Simulation summary

| Crystal | Space group | Method | Average volume per atom [Å3/atom] | expt. |
|---|---|---|---|---|
| zirconium tin carbide MAX phase | - | PBE0 | 18 | - |
| BaB6 | Pm-3m | DFT-HSE06 | 11 | volume = 11.11 Å³/atom (diffraction) |
| melilite-type Sr<sub>2</sub>CdGe<sub>2</sub>OS<sub>6</sub> | - | rev-vdW-DF2 | 24 | - |
| calcium boride (CaB<sub>6</sub>) | No. 221 | DFT-r2SCAN | 10 | volume = 10.17 Å³/atom (diffraction) |
| ScAg2 | I4/mmm | LAK | 20 | - |
| BaIn<sub>2</sub>O<sub>4</sub> | No. 14 | optB86b-vdW | 15 | volume = 14.68 Å³/atom (diffraction) |
| La2Ti2O7 | P21 | rev-vdW-DF2 | 13 | volume = 12.65 Å³/atom (diffraction) |
| Zr<sub>2</sub>Co | No. 140 | rev-vdW-DF2 | 18 | volume = 18.62 Å³/atom (diffraction) |
| Ba2BiInSe5 | Cmc21 | DFT-r2SCAN | 31 | volume = 30.29 Å³/atom (293 K, diffraction) |
| AuCu3-type YPt<sub>3</sub> | - | optB86b-vdW | 17 | volume = 16.93 Å³/atom (diffraction) |
| c-trihafnium tetranitride | - | vdW-DF2 | 12 | volume = 10.75 Å³/atom (diffraction) |
| CaZn<sub>2</sub>N<sub>2</sub> | No. 164 | r2SCAN+D4 | 12 | - |
| osmium tetraoxide (OsO<sub>4</sub>) | No. 15 | PET-MAD (a learned potential that was trained on r2SCAN), at its own relaxed structure and not DFT's | 17 | OsO4 (C2): volume = 16.43 Å³/atom (diffraction) |
| rubidium-intercalated graphite (RbC<sub>8</sub>) | - | vdW-DF2 | 14 | - |
| monoclinic tungsten(IV) oxide | - | vdW-DF2 | 12 | volume = 11.09 Å³/atom (diffraction) |
| tetraberyllium boride (Be<sub>4</sub>B) | No. 129 | BEEF-vdW | 8 | volume = 8.00 Å³/atom (diffraction) |